Crystal, Symmetry, System, measured, Functional, Remark, Result
Ta2O5, Cmmm, -, Ta2O5 (phase not stated): band gap 4.0 eV (n-type), SCAN, -, calculated E_gap 2.60 eV
Sr3Ru2SnO9, Cmmm, +0.75% biaxial strain in the (001) plane, -, DFT (PBE), -, volume 13.1 Å3/atom
SrFeCO2, P4/mmm, spins alternating (100) planes, -, DFT (PBE), -, volume 11.9 Å3/atom
trigonal Mo3Se3Te5Ti, No. 156, -, -, optB88-vdW, -, DOS near EF (about ±0.4 eV) 0.299 states/eV per atom
orthorhombic BaCdOS, No. 63, -, -, r²SCAN+D3(BJ)-ATM, -, conduction-band effective mass 0.26 m_0
WHfS3Te, P3m1, -, -, r²SCAN+D3(BJ), -, volume 21.8 Å3/atom
tetragonal CsI3Pb, No. 140, [100] axis strained uniaxially by +3.6%, -, rSCAN, -, conduction-band effective mass 0.19 m_0
orthorhombic HfNb2O8Zr, No. 38, +2% (001) biaxial strain, -, DFT (r2SCAN), -, E(ε) − E(0) 15.62 meV per atom; average of the two in-plane principal stresses (tension taken as positive) 11.57 GPa
ZrS2, -, "sheet, +1.5% uniaxial strain along a shortest lattice vector", -, DFT (PBE), -, E(ε) − E(0) 1.871 meV per atom; uniaxial stress as force per unit width (positive for tension) 1.048 N/m
cubic Al6Cd4O12S, No. 217, "-3% [111] uniaxial strain, lateral dimensions fixed", -, HSE06@PBE, -, "calculated direct gap Eg,dir 4.380 eV"
orthorhombic HfO6PbSrTi, No. 47, -1.5% (001) biaxial strain, -, DFT (LDA), doubtful, conduction-band effective mass 0.70 m_0
orthorhombic MoTe8W3, No. 44, [001] axis strained uniaxially by -1.5%, -, rev-vdW-DF2, -, d_max from Te to its first coordination shell 2.737 angstrom; mean transverse normal strain 0.298 %
MnCr4O7, Cc, -, -, PBE+U, -, magnetic moment 0.00 μB per atom
wurtzite AlAs, No. 186, with the lattice vectors of GaAs, "unstrained AlAs (F-43m): shear modulus 44 GPa, Young's modulus 116 GPa", DFT (LDA), -, Hill shear modulus 39.77 GPa; Hill Young's modulus EH 102.4 GPa; c11 139.4 GPa; c12 57.79 GPa; c13 42.03 GPa
L12 FeNi3, No. 221, -, "saturation moment per atom 1.2 μB (Cu3Au type, 0 K, ordered state)", revPBE, -, magnetic moment 1.22 μB per atom
rhombohedral KNbS3, No. 160, [0001] axis strained uniaxially by +1.5%, -, DFT (PBE), -, mean transverse normal strain -0.321 %
CuAg7O4, R-3m, +1% biaxial strain in the (10-10) plane, -, CHGNet 0.3.0 (machine-learned potential), -, E(ε) − E(0) 0.175 meV per atom; average of the two in-plane principal stresses (tension taken as positive) 0.221 GPa
rhombohedral NbSe2, No. 160, with the lattice vectors of NbS2, -, PBE+D3(BJ), -, ab-plane ρ × λ 10.73 10⁻¹⁶ Ω m²; ρ0 × λ (∥ c) 110.6 10⁻¹⁶ Ω m²
rutile O2Sn, -, "+3% [001] uniaxial strain, lateral dimensions fixed", "unstrained O2Sn (rutile, P42/mnm): highest zone-centre phonon 776 cm⁻¹ (B2g Raman)", DFT (PBEsol), without LO-TO splitting, maximum zone-center phonon frequency (no LO-TO splitting) 701 cm^-1
Sn, P63/mmc, -, "Sn (beta-Sn, body-centred tetragonal, I41/amd): highest zone-centre phonon 125.1 cm⁻¹ (300 K, Raman scattering)", GFN1-xTB (tight binding), without LO-TO splitting, maximum zone-center phonon frequency (no LO-TO splitting) 221 cm^-1
BrClCo, -, "two-dimensional crystal, under an in-plane biaxial strain of +0.5%", -, MACE-MPA-0 (machine-learned potential), without LO-TO splitting, maximum zone-center phonon frequency (no LO-TO splitting) 197 cm^-1
hexagonal Gd2O3, P-3m1, -, -, DFT (PBEsol), doubtful, conduction-band effective mass 3.13 m_0
D019 Fe3Sn, No. 194, without spin polarization, -, LAK, doubtful: it includes the strain energy of another functional's geometry, ΔE relative to the FM-initialized calculation 1520 meV per Fe atom
cubic Ge3N4, No. 220, -, "Ge3N4 (γ, Fd-3m): bulk modulus 296 GPa", DFT (PBEsol), -, compression modulus 190 GPa